Computed values

When LaScO$_3$ (lanthanum scandium oxide) [P3m1] is calculated with DFT (r2SCAN), the volume is 13.9 Å³/atom. Experiment gives LaScO3 (Pnma) a volume of 13.31 Å³/atom (diffraction).
We ran DFT (PBE) on Ti$_2$SiGe [C2/m] (ε$_{biax}$ = -2.4% in the (010) plane) and found that its volume is 15.1 Å³/atom.
When BaSrTi$_2$O$_6$ (BST 50/50) [I4mm] (-1% strain applied along the [100] axis) is calculated with PET-OMAD-S+D3(BJ) (machine-learned potential), the volume is 11.9 Å³/atom.
When GeS [F-43m] is calculated with DFT (LDA), the volume is 25.8 Å³/atom. In the lab, GeS (Pnma) shows a volume of 20.48 Å³/atom (diffraction).
When 2H-tungsten(IV) selenide is calculated with rev-vdW-DF2, the volume is 20.6 Å³/atom. As measured, it has a volume of 20.26 Å³/atom (diffraction).
We ran PET-MAD-S 1.6 (machine-learned potential) on rock-salt niobium(IV) carbide (under an applied pressure of 3 GPa) and found that its volume is 11.2 Å³/atom. Experiment gives NbC (Fm-3m) at ambient pressure a volume of 11.16 Å³/atom (diffraction).
When Rb$_2$Au$_2$Zr$_2$PN$_3$ [Fmm2] is calculated with DFT (PBE), the volume is 26.4 Å³/atom.
When Al$_3$B$_5$Si [Amm2] is calculated with PET-MAD-S 1.6 (machine-learned potential), the volume is 9.7 Å³/atom.
When In$_3$As$_2$Sb [Cm] is calculated with DFT (r2SCAN), the volume is 30.7 Å³/atom.
When hexagonal close-packed yttrium is calculated with AM05, the volume is 31.5 Å³/atom. When it is measured, the volume is 33.18 Å³/atom (diffraction).
We ran DFT (LDA) on Zn2SSe [P3m1] (+1.5% biaxial strain in the (0001) plane) and found that its volume is 20.6 Å³/atom.
When perovskite-type LaRh$_3$B is calculated with DFT (PBEsol), the volume is 15.1 Å³/atom. Experiment gives it a volume of 15.42 Å³/atom (diffraction).
When CoNi3B2 [Fmm2] is calculated with PET-OMat-S (machine-learned potential), the volume is 8.7 Å³/atom.
When CdSn3O4 [Pmm2] (at 1.5 GPa) is calculated with PBE+D3(BJ), the volume is 16.5 Å³/atom.
When Pb$_3$C$_2$Ge [P6$_3$mc] is calculated with TPSS, the volume is 23.6 Å³/atom.
When Mn [Im-3m] is calculated with revPBE (remark: not the ground state), the volume is 11.2 Å³/atom. When Mn (I-43m) is measured, the volume is 12.21 Å³/atom (298 K, diffraction).